Computed values

As measured, unstrained LiNbO3 (R3c) has an optical gap of 3.8 eV (optical absorption). ferroelectric LN (biaxial ε∥ = +0.5%, (112̄0) plane) was studied in evGW@r2SCAN, where its computed E_gap equals 6.0 eV. In the lab, unstrained BN (P-6m2) shows an optical gap of 6.04 eV (deep-UV cryogenic micro-photoluminescence of the exciton). Within LDA, boron nitride (space group No. 187) (uniaxially strained by +1.5% along [0001], zero transverse strain) is found to have a computed E_gap of 4.2 eV. Within HSE06, BaBeSi (space group No. 62) is found to have a computed E_gap of 0.0 eV. Zr3PtS3Se5 (space group P3m1) was studied in r2SCAN, where its computed E_gap equals 0.3 eV. IrAgCu₂Al₄ (space group No. 156) was studied in HSE06, where its computed E_gap equals 0.0 eV. BF₂ (space group No. 14) (at 2 GPa) was studied in PBE0, where its computed E_gap equals 7.6 eV. Experimentally, Al0.4Ga0.6N (alloy, wurtzite, P63mc) has a band gap of 4.22 eV (film, 295 K, optical transmission). Within TPSS, Ga₃Al₂N₅ (space group No. 119) (at 2 GPa) is found to have a computed E_gap of 2.5 eV. Within LDA, Zn₂PtAg (space group No. 123) is found to have a computed E_gap of 0.0 eV. CaTl₂I₄ (space group No. 12) was studied in HISS, where its computed E_gap equals 3.4 eV. Within N12-SX, YGaO₃ (space group No. 54) is found to have a computed E_gap of 5.6 eV. Ga₃PAs₂ (space group No. 119) (biaxial ε∥ = +2.4%, (001) plane) was studied in PBE0, where its computed E_gap equals 1.9 eV. ScSb3Se4S2 (space group Pm) was studied in rVV10, where its computed E_gap equals 0.6 eV.